First-principles data

Pt3TeS2Se3 in Cm, #8, -3% axial strain in the [010] direction; r2SCAN+D3(BJ); energy relative to the unstrained cell 7.349 meV/atom; uniaxial stress, positive in tension -3.664 GPa
SrGeO3 in Pm-3m, #221; rev-vdW-DF2; volume 11.2 Å³ per atom [measured: SrGeO3 (C2/c): volume = 15.91 Å³/atom (293 K, diffraction)]
WRu2Cu in Fm-3m; PBEsol; density of states within about 0.2 eV of the Fermi level 1.068 states/eV per atom; mean Fermi velocity 3.134 10⁵ m/s; shear modulus (Hill average) 80.01 GPa; Young's modulus (Hill average) 220.0 GPa; Drude plasma energy (mean over directions) 5.358 eV; resistivity times mean free path, ρλ (mean over directions) 6.228 10⁻¹⁶ Ω m²
Ag2Ga2TeS3 in C2, #5; r2SCAN; volume 23.5 Å³ per atom
La2RuZn3 in R-3m; SevenNet-0 (machine-learned potential) (remark: doubtful: it relaxed to a cell whose proportions differ from the given one's by over 8%); volume 20.5 Å³ per atom
HgSnCl6 in R-3, #148; LDA; formation energy -0.96 eV per atom
CaHfN2 in R-3m, #166; HSE06; volume 13.0 Å³ per atom
Na2SbInTe4 in P2/m; MACE-MPA-0 (machine-learned potential); bulk modulus 25 GPa
Al4P2AsSb in R3m, #160, (0001) in-plane biaxial strain of -1.5%; LDA; volume 22.1 Å³ per atom
Nb3C in Cmcm, #63; r2SCAN+D3(BJ)-ATM; formation energy -0.19 eV per atom
CdSiP2 chalcopyrite, +3.6% [110] uniaxial strain, lateral dimensions fixed; r2SCAN (remark: without LO-TO splitting); highest zone-center phonon frequency 460 cm⁻¹
MgLaCuZn in F-43m, #216, fixed MgScCuZn cell; HSE06; theoretical band gap 0.00 eV
CdTiTeO6 in P312, #149, fixed MgTiTeO6 cell; DD-r2SCANH; theoretical smallest direct gap 5.158 eV
CuGePSe in R3m, #160; LDA; density of states within about 0.2 eV of the Fermi level 0.173 states/eV per atom; mean Fermi velocity 4.271 10⁵ m/s
ordered CdI1.5Cl1.5 in C2, #5; HSE06; formation energy -0.81 eV per atom
Zn4TeS3 in P63mc; PBEsol; formation energy -0.68 eV per atom